HSE06 hybrid DFT predicts that Sn$_{2}$ScMg in P4/mmm has a density of states N(E) averaged over approximately E$_{F}$ ± 0.2 eV of 0.458 states/eV per atom.
r2SCAN meta-GGA predicts that ordered Ga$_{0.25}$Al$_{0.75}$P$_{0.25}$As$_{0.75}$ in R3m has a formation energy from the elements of -0.60 eV per atom.
GGA-PBEsol gives lanthanum vanadate (LaVO$_{4}$) in P4/nbm (at 1.5 GPa) (remark: without LO-TO splitting) an ω$_{max}$(Γ) of 811 1/cm. In the lab, LaVO4 (monazite, P21/c) at ambient pressure shows a highest zone-centre phonon of 881 cm⁻¹ (infrared).
GGA-PBEsol predicts that Ga$_{2}$ScMg in P4/mmm has an elastic constant C$_{33}$ of 144.9 GPa, an elastic constant C$_{44}$ of 63.18 GPa, an orientationally averaged unscreened plasma frequency of 5.366 eV, an intraband plasma energy for polarisation parallel to the basal plane of 5.296 eV, a c-axis Drude plasma frequency of 5.502 eV and a ρ$_{0λ}$ averaged over transport directions of 14.41 10⁻¹⁶ Ω m².
vdW-DF-cx predicts that L12 Ni$_{3}$Ge in Pm$\bar{3}$m has a density of states N(E) averaged over approximately E$_{F}$ ± 0.2 eV of 0.596 states/eV per atom and a Fermi-surface average of v$_{F}$ of 1.426 10⁵ m/s.
HSE06 hybrid DFT gives CaSrGe in F$\bar{4}$3m a V/N of 34.4 Å^3/atom. Experimentally, CaSrGe (Pnma) has a volume of 30.77 Å³/atom (diffraction).
GGA-PBEsol gives Zn$_{7}$Se$_{6}$Te in R3m a bulk modulus K of 62 GPa.
GGA-PBEsol gives AlMoNbTi in P4mm (+1.8% shear strain between [001] and [110]) a density of states N(E) averaged over approximately E$_{F}$ ± 0.2 eV of 0.490 states/eV per atom, a Fermi-surface average of v$_{F}$ of 2.908 10⁵ m/s, a strain energy per atom of 1.332 meV atom⁻¹ and a τ of 1.448 GPa.